Computed values

* TiVO3 (R-3, #148): r2SCAN+U average volume per atom 10 Å3/atom
* Li2S2O7 (Pnma, #62): r²SCAN average volume per atom 12 Å3/atom
* RbMnP (P4/nmm, #129): r2SCAN+rVV10 average volume per atom 24 Å3/atom
* RbNa2BO3 (Pmmn, #59): r²SCAN average volume per atom 14 Å3/atom; vs measured: volume = 13.81 Å³/atom (diffraction)
* Ba2HfSnO6 (Fm-3m, #225): r²SCAN average volume per atom 14 Å3/atom
* LiP5 (Pna21, #33): r²SCAN average volume per atom 19 Å3/atom; vs measured: volume = 18.74 Å³/atom (diffraction)
* KHSiO3 (Cmce, #64): r²SCAN average volume per atom 13 Å3/atom; vs measured: volume = 13.10 Å³/atom (diffraction)
* Hf3SiO8 (P-43m): r²SCAN average volume per atom 10 Å3/atom
* Nd2Zr2O7 (Fd-3m, #227): r²SCAN average volume per atom 14 Å3/atom; vs measured: volume = 13.86 Å³/atom (diffraction)
* SrB4O6F2 (P-1, #2): r²SCAN average volume per atom 12 Å3/atom
* Ca3WN4 (Pmn21): r²SCAN average volume per atom 16 Å3/atom
* Li4SrP2 (R-3m): r²SCAN average volume per atom 18 Å3/atom
* olivine-type Mg2GeSe4: r²SCAN average volume per atom 24 Å3/atom
* CuCd2(PO4)2 (P-1): r²SCAN average volume per atom 13 Å3/atom; vs measured: volume = 12.51 Å³/atom (295 K, diffraction)
* Ba3Nb2O7 (I4/mmm, #139): r²SCAN average volume per atom 15 Å3/atom
* dolomite-type CaSn(BO3)2: r²SCAN average volume per atom 11 Å3/atom; vs measured: volume = 10.96 Å³/atom (diffraction)